Calculations on a 2D form of Pt2TiS2Se4 (+2% uniaxial strain along the shortest lattice vector) with DFT-HSE06 (remark: doubtful) yield an ionization potential of 6.21 eV.
Calculations on ZrSiS (space group P4/nmm) (+2.4% biaxial strain in the (001) plane) with DFT-PBE (remark: without LO-TO splitting) yield a highest zone-center phonon frequency of 335 cm⁻¹. Experimentally, unstrained ZrSiS (tetragonal PbFCl-type, P4/nmm) has a highest zone-centre phonon of 347 cm⁻¹ (single crystal, 300 K, Raman spectroscopy).
Calculations on ZrHfGe2Se8 (space group C222) (at 4 GPa) with DFT-PBE yield a density of states within about 0.4 eV of the Fermi level of 0.631 states/eV per atom.
With DFT (LDA), we obtain for GaZnAgAs2 (space group P2/m) a computed band gap of 0.00 eV.